{"compound": "Y3RhZn2", "space_group": "P4/mmm", "method": "PET-OMat-S (machine-learned potential)", "elastic constant C44 [GPa]": 28.41, "Poisson's ratio (Hill average)": 0.336, "longitudinal speed of sound in a polycrystal [km/s]": 4.074, "transverse speed of sound in a polycrystal [km/s]": 2.026, "elastic Debye temperature [K]": 241.8}
{"compound": "ordered In0.5Al0.5P0.25Sb0.75", "space_group": "P3m1", "method": "PET-MAD-S 1.6 (machine-learned potential)", "elastic constant C44 [GPa]": 19.57, "Poisson's ratio (Hill average)": 0.292, "Vickers hardness (empirical estimate) [GPa]": 3.716, "longitudinal speed of sound in a polycrystal [km/s]": 4.203, "transverse speed of sound in a polycrystal [km/s]": 2.277, "elastic Debye temperature [K]": 244.2}
{"compound": "ordered GaP0.25As0.5Sb0.25", "space_group": "P-42m", "method": "GFN1-xTB (tight binding)", "elastic constant C44 [GPa]": 30.89, "Poisson's ratio (Hill average)": 0.309, "Vickers hardness (empirical estimate) [GPa]": 3.968, "longitudinal speed of sound in a polycrystal [km/s]": 4.420, "transverse speed of sound in a polycrystal [km/s]": 2.325, "elastic Debye temperature [K]": 265.3}
{"compound": "V6Nb", "space_group": "R-3", "method": "MACE-MPA-0 (machine-learned potential)", "elastic constant C44 [GPa]": 53.01, "Poisson's ratio (Hill average)": 0.432, "longitudinal speed of sound in a polycrystal [km/s]": 5.382, "transverse speed of sound in a polycrystal [km/s]": 1.867, "elastic Debye temperature [K]": 261.7}
{"compound": "MgSc4C2S", "space_group": "P-6m2", "method": "PET-OMat-S (machine-learned potential)", "elastic constant C44 [GPa]": 17.15, "Poisson's ratio (Hill average)": 0.279, "longitudinal speed of sound in a polycrystal [km/s]": 6.326, "transverse speed of sound in a polycrystal [km/s]": 3.504, "elastic Debye temperature [K]": 446.5}
{"compound": "Lu5Co4Cu", "space_group": "P4/mmm", "method": "PET-OMat-S (machine-learned potential)", "elastic constant C44 [GPa]": 44.90, "Poisson's ratio (Hill average)": 0.284, "longitudinal speed of sound in a polycrystal [km/s]": 3.739, "transverse speed of sound in a polycrystal [km/s]": 2.053, "elastic Debye temperature [K]": 261.5}
{"compound": "BaMoF6", "space_group": "R-3", "method": "PET-OMat-S (machine-learned potential)", "remark": "doubtful", "elastic constant C44 [GPa]": 32.19, "Poisson's ratio (Hill average)": 0.350, "longitudinal speed of sound in a polycrystal [km/s]": 4.474, "transverse speed of sound in a polycrystal [km/s]": 2.148, "elastic Debye temperature [K]": 247.6}
{"compound": "ScRh2CuB", "space_group": "P4/mmm", "method": "PET-OMat-S (machine-learned potential)", "elastic constant C44 [GPa]": 14.35, "Poisson's ratio (Hill average)": 0.364}
{"compound": "α-quartz germanium(IV) oxide", "space_group": "P3_221", "experimental value": "C44 = 37 GPa (single crystal, Brillouin scattering), longitudinal speed of sound = 4.1 km/s (α-quartz, polycrystal), transverse speed of sound = 2.55 km/s (α-quartz, polycrystal); GeO2 (amorphous): Poisson's ratio = 0.192; GeO2 (rutile, P42/mnm): Debye temperature = 773.3 K (293 K, from elastic constants, Hill average of single-crystal elastic constants, ultrasonic pulse)", "method": "PET-OMAD-S (machine-learned potential)", "elastic constant C44 [GPa]": 31.31, "Poisson's ratio (Hill average)": 0.224, "longitudinal speed of sound in a polycrystal [km/s]": 3.997, "transverse speed of sound in a polycrystal [km/s]": 2.384, "elastic Debye temperature [K]": 329.1}
{"compound": "ordered Ga0.4Al0.6As", "space_group": "R3m", "method": "PET-OMat-S+D3(BJ) (machine-learned potential)", "elastic constant C44 [GPa]": 35.37, "Poisson's ratio (Hill average)": 0.262, "Vickers hardness (empirical estimate) [GPa]": 6.031, "longitudinal speed of sound in a polycrystal [km/s]": 5.349, "transverse speed of sound in a polycrystal [km/s]": 3.039, "elastic Debye temperature [K]": 354.5}
{"compound": "YTiRh2", "space_group": "P4/mmm", "method": "PET-OMat-S (machine-learned potential)", "elastic constant C44 [GPa]": 38.68, "Poisson's ratio (Hill average)": 0.345, "longitudinal speed of sound in a polycrystal [km/s]": 4.903, "transverse speed of sound in a polycrystal [km/s]": 2.382, "elastic Debye temperature [K]": 306.8}
{"compound": "YCu2As2", "space_group": "P-3m1", "method": "PET-OMat-S (machine-learned potential)", "elastic constant C44 [GPa]": 23.45, "Poisson's ratio (Hill average)": 0.341, "longitudinal speed of sound in a polycrystal [km/s]": 4.503, "transverse speed of sound in a polycrystal [km/s]": 2.213, "elastic Debye temperature [K]": 278.2}